PET-OMAD-S (machine-learned potential) gives Ga6InP7 (R3m, No. 160) a shear modulus (Hill average) of 41.63 GPa, a Young's modulus (Hill average) of 105.6 GPa, an elastic constant C11 of 138.9 GPa, an elastic constant C12 of 47.09 GPa, an elastic constant C13 of 39.17 GPa and an elastic constant C33 of 153.5 GPa.

r²SCAN predicts that Zn3CdS4 (Amm2, No. 38) has a formation energy of -0.9 eV/atom.

MN15-L predicts that BeZnCd2Se4 (P-42m) has a mean electron effective mass of 0.16 m_e.

MACE-MPA-0 (machine-learned potential) predicts that SnGe2SiTe8 (P-4, No. 81) has a formation energy of -0.1 eV/atom.

HSE predicts that RhCdTlCl6 (P312, No. 149) has a calculated band gap of 3.3 eV.

PET-OMat-S (machine-learned potential) gives Al5Ir4Rh (P4/mmm, No. 123) a volume of 14 Å³/atom.

GGA-PBEsol predicts that Pt5AlGe (P4/mmm) has an elastic constant C33 of 307.5 GPa, an elastic constant C44 of 102.4 GPa, a Poisson's ratio (Hill average) of 0.327, a longitudinal speed of sound in a polycrystal of 4.562 km/s, a transverse speed of sound in a polycrystal of 2.312 km/s and an elastic Debye temperature of 310.4 K.

HSE predicts that Li2ScTlS2Se2 (P1) has a volume of 25 Å³/atom.

GGA-PBEsol predicts that Mn2RhGe (P4/mmm) (remark: without LO-TO splitting) has a highest zone-center phonon frequency of 289 cm-1.

HSE gives Ga3PAsSb (Cm, No. 8) a calculated band gap of 1.2 eV.

GFN1-xTB (tight binding) gives Al2In2PAs3 (R3m, No. 160) (shear strain of +3.38% between the [1-100] and [11-20] directions) an energy relative to the unstrained cell of 1.312 meV/atom and a shear stress of 0.595 GPa.

Measurements on InSb (F-43m) find a volume of 34.12 Å³/atom (diffraction). BEEF-vdW predicts that InSb (P21/m) has a volume of 30 Å³/atom.

HSE gives AuHfTi (P4/nmm, No. 129) a formation energy of -0.2 eV/atom.

HSE gives TaWGeSi3 (Cm, No. 8) a volume of 14 Å³/atom.

GGA-PBEsol gives Ga3Co4Mn (R-3m, No. 166) ((0001) biaxial strain, ε = -2.4%) a lowest optical phonon at the zone centre (negative if imaginary) of 144.9 cm⁻¹.

GGA-PBEsol predicts that GaAlIn2Te4 (P1, No. 1) has a lowest optical phonon at the zone centre (negative if imaginary) of 27.48 cm⁻¹.

HSE gives In2Sr4CaBaO2 (I4/mmm, No. 139) a volume of 28 Å³/atom.

GGA-PBEsol predicts that CaMnCr4Se8 (F-43m) (+0.5% uniaxial strain along [111]) has a net magnetic moment of 1.2 μB/atom.

GGA-PBEsol gives D022-GaMn3 (I4/mmm, No. 139) (uniaxial strain ε = +2% along [001]) (remark: without LO-TO splitting) a highest zone-center phonon frequency of 271 cm-1.

r²SCAN predicts that K2BaMoWO8 (R3m) (remark: doubtful: the cell and its end members may not have kept one structure) has an energy of mixing from K2BaMo2O8 and K2BaW2O8 in the R-3m structure of 0.094 meV/atom.

r²SCAN predicts that AlZr2HfC4 (Pmmm, No. 47) has a phonon-limited resistivity at 300 K of 32 μΩ cm.

GGA-PBEsol predicts that InGaAl2Sb4 (P-4m2) (remark: without LO-TO splitting) has a highest zone-center phonon frequency of 323 cm-1.

PET-OMAD-S (machine-learned potential) gives Mg4GeSe3S2 (Cm, No. 8) a transverse speed of sound in a polycrystal of 3.276 km/s and an elastic Debye temperature of 402.0 K.

r²SCAN gives PtNiRh10 (I4/mmm, No. 139) a density of states within about 0.4 eV of the Fermi level of 1.312 states/eV per atom, a spin polarisation near the Fermi level of -3.00 %, a highest zone-centre vibration of the computed cell of 231.2 cm⁻¹, a largest spin moment on one atom of 0.988 μB and an energy of mixing from Rh5Pt and Rh5Ni in the P4/mmm structure of -12.54 meV/atom.

r2SCAN+D3(BJ) predicts that HBr phase III (Cmc21, No. 36) (under 1 GPa pressure) has a calculated band gap of 5.0 eV.

SG4 predicts that Zn4Pd2La3Ca (C2, No. 5) has a volume of 22 Å³/atom.

HSE predicts that PtRuO4 (Cmmm, No. 65) ((001) biaxial strain, ε = +2.4%) has an energy relative to the unstrained cell of 16.55 meV/atom and a mean in-plane stress, positive in tension of 10.26 GPa.

GGA-PBEsol gives Mo2TaZr (Fm-3m, No. 225) (same cell size and shape as ZrTaNb2) a calculated band gap of 0.0 eV.

MN15-L gives PtPdCa2H8 (C2/m, No. 12) a hole mass (harmonic mean over directions) of 0.790 m_e.

In experiments on unstrained SiC (cubic, F-43m), the smallest direct gap is 6.0 eV (300 K). GFN1-xTB (tight binding) gives SiC (P-6m2, No. 187) (+1% uniaxial deformation along [11-20], cell otherwise fixed) a calculated smallest direct gap of 2.247 eV.

GGA-PBEsol predicts that Ca3Sr3GeO8 (C2/m, No. 12) ((001) biaxial strain, ε = -3%) has a calculated smallest direct gap of 2.115 eV.

PET-OMat-S+D3(BJ) (machine-learned potential) predicts that In2IClBr4 (P1, No. 1) has a lowest optical phonon at the zone centre (negative if imaginary) of 47.42 cm⁻¹.